- trigonal selenium in P3_121, -2% biaxial strain in the (0001) plane: PBE+D3(BJ) calculated band gap 0.25 eV; vs measured: unstrained Se (hexagonal selenium, P3121): band gap = 1.8 eV (quoted experimental value)
- rhombohedral NbTaLi2O6 in R3, at 7.5 GPa: rSCAN calculated minimum direct band gap 4.497 eV
- cubic nickel ferrite in Fd-3m, at 5 GPa: revTPSS calculated band gap 0.00 eV
- Sc2O3 in P-421c: DFT (PBEsol) ΔEf -3.45 eV per atom; vs measured: Sc2O3 (Ia-3): formation enthalpy = -1906.7 kJ/mol (298 K)